Calculated properties

compound; space group; case; functional; remark; atomic volume [Å³/atom]; observed
Ru4Si3Ge; R3; -; r2SCAN; -; 13.3; -
orthorhombic Co2Ge; Pnma; FM state; PBEsol; -; 11.1; -
perovskite O3RbU; -; -; TM; -; 16.2; volume 16.15 Å³/atom (diffraction)
PtRuNiSi3; Pm; -; PBEsol; -; 12.9; -
tetragonal N4Rb2TiW; I-4; -; HSE06; -; 18.7; -
Cs2Te3; Cmc21; -; r2SCAN; -; 47.1; -
NaTbO2; R-3m; -; PBEsol; -; 13.9; -
monoclinic ordered Al1.5Ga0.5Se3; Cm; (001)-plane biaxial strain: +3%; HSE06; -; 29.3; -
ZrNb2Ti3Ge2Si; Amm2; -1.2% biaxial strain in the (010) plane; PBEsol; -; 16.1; -
monoclinic C8CrNbSi2Ti4; Pm; -; r2SCAN; -; 12.3; -
HfTiO4; P212121; -; r2SCAN; -; 11.9; -
rhombohedral ordered Mn3Si1.5Ge0.5; R3m; under 3 GPa; PBEsol; -; 12.3; -
rhombohedral CuO; R3m; (0001)-plane biaxial strain: +1.6%; r2SCAN; -; 11.3; unstrained CuO (C2/c): volume 9.85 Å³/atom (diffraction)
rhombohedral BiLiO6Sc2; R3; (0001)-plane biaxial strain: -1.5%; r2SCAN; -; 11.8; -
triclinic AgNi2Pt2Ru3; P1; -; PBEsol; doubtful: it relaxed to a cell whose proportions differ from the given one's by over 8%; 13.4; -
orthorhombic LaPd; Pnma; -; PET-OMat-S (machine-learned potential); -; 25.7; -